[hybrid DFT (HSE06)] MnCrF₅ (C2/c, no. 15): a = 8.647 Å, length of lattice vector b = 6.331 Å, length of lattice vector c = 7.417 Å, density = 3.658 g/cm^3, mean NN distance = 1.921 Å, cell angle beta (conventional cell) = 115.5 deg [expt.: a = 8.586, b = 6.291, c = 7.381 Å (structure determination, on the paper's own axes); MnCrF5 (orthorhombic): density = 3.73 g/cm³ (X-ray density)]
[DFT (r2SCAN)] Pb₇S₅SeTe (R3m, no. 160): a = 4.301 Å, length of lattice vector c = 73.68 Å, density = 7.669 g/cm^3, mean NN distance = 3.020 Å
[DFT (r2SCAN)] HfNb₆C₂N₅ (Imm2, no. 44), at 8 GPa: a = 3.126 Å, length of lattice vector b = 4.389 Å, length of lattice vector c = 22.02 Å, density = 9.127 g/cm^3, mean NN distance = 2.182 Å, shortest C–neighbor distance in the first coordination shell = 2.172 Å
[DFT (r2SCAN)] Ge₄Si₃C (R3m, no. 160): a = 3.773 Å, length of lattice vector c = 36.95 Å, density = 4.230 g/cm^3, mean NN distance = 2.219 Å, shortest Ge–neighbor distance in the first coordination shell = 2.260 Å, maximum first-shell Ge–neighbour separation r_max = 2.451 Å
[r2SCAN+rVV10] InB2N3 (P63/m), at 1 GPa: a = 4.875 Å, length of lattice vector c = 6.254 Å, density = 4.605 g/cm^3, mean NN distance = 1.558 Å, shortest N–neighbor distance in the first coordination shell = 1.464 Å, maximum first-shell N–neighbour separation r_max = 1.468 Å
[DFT (r2SCAN)] AlGaO₃ (R3c, no. 161): a = 4.879 Å, length of lattice vector c = 13.19 Å, density = 5.301 g/cm^3, mean NN distance = 1.880 Å
[DFT (r2SCAN)] Cd2GeSiN4 (I-42m): a = 4.386 Å, length of lattice vector c = 10.34 Å, density = 6.368 g/cm^3, mean NN distance = 1.902 Å, shortest N–neighbor distance in the first coordination shell = 1.769 Å, maximum first-shell N–neighbour separation r_max = 1.893 Å
[DFT (r2SCAN)] Nb₄O₅ (P4₂/nmc, no. 137), (110) in-plane biaxial strain of -0.8%: a = 6.655 Å, length of lattice vector c = 4.772 Å, density = 7.098 g/cm^3, mean NN distance = 2.087 Å, shortest O–neighbor distance in the first coordination shell = 2.073 Å, maximum first-shell O–neighbour separation r_max = 2.197 Å [expt.: unstrained Nb4O5 (P42/nmc): a = 6.651, c = 4.814 Å (diffraction)]
[r2SCAN+D3(BJ)] carbon diselenide (Cmce, no. 64), at 3 GPa: a = 5.976 Å, length of lattice vector b = 5.412 Å, density = 4.040 g/cm^3, mean NN distance = 1.690 Å, avg. 1NN shell distance (Se site) = 1.690 Å
[DFT-PBEsol] CuFeO2 (C2/m), -1.2% biaxial strain in the (001) plane: a = 5.220 Å, length of lattice vector b = 2.874 Å, length of lattice vector c = 5.990 Å, density = 5.863 g/cm^3, mean NN distance = 1.856 Å, shortest O–neighbor distance in the first coordination shell = 1.818 Å [expt.: CuFeO2 (C2/m): b = 3.04 Å (4 K, neutron powder diffraction, on the paper's own axes); unstrained CuFeO2 (delafossite, R-3m): density = 5.41 g/cm³ (natural mineral)]
[HSE06+D3] CH₅NS₂ (Pc, no. 7), at 4 GPa: a = 3.776 Å, length of lattice vector b = 5.186 Å, length of lattice vector c = 9.967 Å, density = 1.620 g/cm^3, mean NN distance = 1.184 Å
[DFT (r2SCAN)] Au₂Pb₅ (R3̄m, no. 166): a = 4.753 Å, length of lattice vector c = 31.36 Å, density = 11.61 g/cm^3, mean NN distance = 2.987 Å, shortest Pb–neighbor distance in the first coordination shell = 2.931 Å, maximum first-shell Pb–neighbour separation r_max = 3.588 Å
[DFT (r2SCAN)] ordered ScNbFeSi₀.₅Ge₁.₅ (Cm, no. 8): a = 9.949 Å, length of lattice vector b = 3.813 Å, length of lattice vector c = 9.423 Å, density = 6.655 g/cm^3, mean NN distance = 2.446 Å, cell angle beta (conventional cell) = 117.8 deg
[DFT (r2SCAN)] NiTi (P3̄, no. 147), (0001) in-plane biaxial strain of -2%: a = 7.069 Å, length of lattice vector c = 5.479 Å, density = 6.717 g/cm^3, mean NN distance = 2.447 Å, shortest Ni–neighbor distance in the first coordination shell = 2.391 Å, maximum first-shell Ni–neighbour separation r_max = 3.088 Å [expt.: unstrained NiTi (phase not stated): density = 6450 kg/m³, or 6.45 g/cm³; unstrained NiTi (P-3): a = 7.341, c = 5.27 Å (diffraction)]
[DFT (r2SCAN)] BePb₃S₄ (R3̄m, no. 166): a = 3.946 Å, length of lattice vector c = 40.51 Å, density = 6.921 g/cm^3, mean NN distance = 2.790 Å
[DFT (r2SCAN)] LaRh₂O₆ (P3̄1m, no. 162): a = 5.193 Å, length of lattice vector c = 5.137 Å, density = 6.100 g/cm^3, mean NN distance = 2.017 Å, shortest La–neighbor distance in the first coordination shell = 2.430 Å, maximum first-shell La–neighbour separation r_max = 2.430 Å